DFT results

selenium [P3121, No. 152] by GGA-PBE -> calculated bandgap 0.46 eV; vs measured: band gap = 1.8 eV (298 K)
BiCuOTe [P4/nmm, No. 129], (001) in-plane biaxial strain of +1%, no out-of-plane cell relaxation by MACE-MPA-0 (machine-learned potential) -> total energy per atom referenced to zero strain 1.803 meV per atom, mean in-plane stress (negative in compression) 1.382 GPa
Fe3NNi [Pm-3m, No. 221], with the lattice vectors of Fe3PdN by GGA-PBEsol -> mean NN distance 2.057 Å, average distance from the Ni site to its 12 nearest neighbors 2.687 Å
pyrochlore ytterbium titanate, +1.5% biaxial strain parallel to (001) by HSEsol (remark: 4f levels left out) -> calculated min. direct gap 3.979 eV
Ge4SSe2Te [Pm, No. 6] by MS2 (remark: doubtful) -> average electron effective mass 0.36 mₑ
PtZnO2 [P4/nmm] by GGA-PBE (remark: doubtful: it includes the strain energy of another functional's geometry) -> formation energy from the elements -0.48 eV per atom
Li2PbSn [P4/mmm, No. 123], uniaxially strained by -1.5% along [110] by vdW-DF-cx (remark: without LO-TO splitting) -> highest Γ-point phonon frequency 295 cm⁻¹
Eu2Ge2Ni3 [Pmma, No. 51] by PBE+U -> unit cell dimension a 9.180 Å, lattice constant b 4.057 Å, unit cell dimension c 7.306 Å
BrPTi [P3m1, No. 156], -0.5% biaxial strain parallel to (0001) by HSE -> calculated bandgap 1.73 eV
GaInN4Sc2 [I-4m2, No. 119], strained +1.5% in shear between [100] and [001] by GGA-PBE -> calculated bandgap 1.55 eV
high-pressure clinoenstatite (magnesium metasilicate) by LDA+U -> calculated bandgap 4.57 eV; vs measured: MgSiO3 (enstatite, Pbca): band gap = 8.8 eV (300 K, normal-incidence specular reflectance)
Hg3MgS3Se [R3m, No. 160] by PET-OMat-S (machine-learned potential) -> average volume per atom 26.9 Å3/atom
LaMg2 [Cmcm, No. 63] by r²SCAN -> density of electronic states g(E) within roughly 0.4 eV on either side of the Fermi level 0.674 states/eV per atom
GaIn2P3 [Cm, No. 8] by GGA-PBE -> crystal density 4.433 g/cc, mean NN distance 2.467 Å, unit cell dimension a 15.25 Å, lattice constant b 4.093 Å, unit cell dimension c 9.782 Å, conventional unit-cell parameter β 105.6 °
hexagonal LaCl3 [P63/m] by HSE -> calculated bandgap 5.68 eV; vs measured: band gap = 7.0 eV
AlInN4ScY [Cm, No. 8], uniaxially strained by -1.2% along [001] by GGA-PBE -> hole effective mass m_h* harmonically averaged over directions 0.627 mₑ, total energy per atom referenced to zero strain 0.712 meV per atom, σ_uniaxial (tensile > 0) -1.425 GPa